Calculated properties

According to PBE, BaSrHfZrO6 (space group P2/m, monoclinic) (at 2 GPa) has a V/N of 14.4 Å³ per atom.

Measurements on unstrained WSe2 (P63/mmc) find a smallest direct gap of 1.69 eV (0 K, reflectance of the A exciton). At the GFN1-xTB (tight binding) level, 2H-tungsten diselenide (space group P63/mmc, hexagonal) (+0.5% biaxial strain in the (0001) plane) shows a computed smallest direct gap of 1.897 eV.

As measured, unstrained KNbO3 (R3m) has a highest zone-centre phonon of 600 cm⁻¹ (A1(TO) frequency). At the PBE level, rhombohedral perovskite potassium niobate (+1% uniaxial strain along [11-20]) (remark: without LO-TO splitting) shows a highest Γ-point phonon frequency of 599 1/cm.

At the PW91 level, PtNi3GeSi3 (space group Pm, monoclinic) (remark: doubtful: it includes the strain energy of another functional's geometry) shows a ΔHf of -0.47 eV atom⁻¹.